Simulation summary

| Formula | Symmetry | System | measured | Theory | Remark | Result |
|---|---|---|---|---|---|---|
| Mg2HgZnTe3S | Cm | - | - | r²SCAN | - | volume 29.9 Å³ per atom |
| β-Sn | I41/amd | +1% uniaxial strain along [001] | - | GGA-PBEsol | - | lowest optical phonon at the zone centre (negative if imaginary) 44.15 cm⁻¹ |
| Sr4TeSe3 | R-3m | - | - | r2SCAN+D3(BJ) | - | electron effective mass 0.38 electron masses |
| CsRbGaInO4 | P2/m | - | - | GGA-PBEsol | - | static dielectric constant 26.6 |
| Hf2As | I4/mmm | - | - | GGA-PBEsol | - | elastic Debye temperature 278.8 K |
| LiYS2 | I4_1/amd | -1.6% biaxial strain parallel to (001) | - | LDA | - | volume 18.8 Å³ per atom |
| ZrZn2Ge | P4/mmm | - | - | r²SCAN | - | formation energy -0.41 eV per atom |
| Ir2Ag5 | C2/m | - | - | r²SCAN | - | volume 16.5 Å³ per atom |
| WPt2 | Immm | -1.5% uniaxial strain along [100] | - | HSE | - | density of states within about 0.2 eV of the Fermi level 0.431 states/eV per atom; mean Fermi velocity 6.965 10⁵ m/s |
| Co4Al3Ge | P4/mmm | -1% biaxial strain parallel to (001) | - | PBEsol+SOC | - | density of states within about 0.2 eV of the Fermi level 0.503 states/eV per atom; largest spin moment on one atom 0.518 μB; largest orbital moment on one atom, in size 0.017 μB |
| bismuth bromide | C2/m | - | volume 36.37 Å³/atom (diffraction) | r2SCAN+rVV10 | - | volume 35.3 Å³ per atom |
| InGa2BP4 | R3m | - | - | r²SCAN | - | lowest optical phonon at the zone centre (negative if imaginary) 54.70 cm⁻¹ |
| CsK4CuO2Se | P4/mmm | -0.75% strain applied along the [001] axis | - | r²SCAN | - | energy relative to the unstrained cell 0.287 meV/atom; uniaxial stress, positive in tension -0.428 GPa |
| In3AlAs3Sb | R3m | - | - | MACE-MPA-0 (machine-learned potential) | - | volume 29.6 Å³ per atom |
| MoWSi2C4 | P3m1 | - | - | BLYP | - | volume 12.2 Å³ per atom |
| Ti2CAs | P6_3/mmc | - | - | GGA-PBEsol | - | lowest optical phonon at the zone centre (negative if imaginary) 121.5 cm⁻¹; resistivity from phonons at 300 K (in the basal plane) 34.23 μΩ cm; resistivity from phonons at 300 K (along c) 18.75 μΩ cm; electron-phonon coupling constant λ 0.503; electrons' mean free path at 300 K 4.673 nm |
| zinc-blende beryllium selenide | - | - | smallest direct gap 5.5 eV (zincblende, direct gap at zone centre) | GGA-PBEsol | - | calculated smallest direct gap 4.264 eV |
| ScHfMo4 | F-43m | pressurized to 2.5 GPa | - | HSE | - | calculated band gap 0.00 eV |
| Ga2SiSe | I-42d | - | - | HSE | - | formation energy -0.31 eV per atom |
| Ba3Mg2Cu2As4 | P-3m1 | - | - | PBE0 | - | volume 25.9 Å³ per atom |
| Ti4Ta4SiGe3 | Amm2 | constrained to the Zr4Ta4SiGe3 lattice | - | GGA-PBEsol | without LO-TO splitting | highest zone-center phonon 307 cm⁻¹ |
| Ag2Au | I4/mmm | under biaxial strain of +3% in the (001) plane, other dimensions fixed | - | HSEsol+SOC | - | density of states within about 0.2 eV of the Fermi level 0.208 states/eV per atom; mean Fermi velocity 13.58 10⁵ m/s; energy relative to the unstrained cell 23.76 meV/atom; mean in-plane stress, positive in tension 6.905 GPa |
| Na2HgSiTe4 | I-42m | - | - | HSE | - | lowest optical phonon at the zone centre (negative if imaginary) 28.43 cm⁻¹ |
| Ti2SiGe | Pm | - | - | r²SCAN | - | density 5.320 g/cm³; mean distance to the nearest neighbour 2.507 Å; mean distance from Si to its 9 nearest neighbours 2.611 Å; mean distance from Ge to its 9 nearest neighbours 2.612 Å |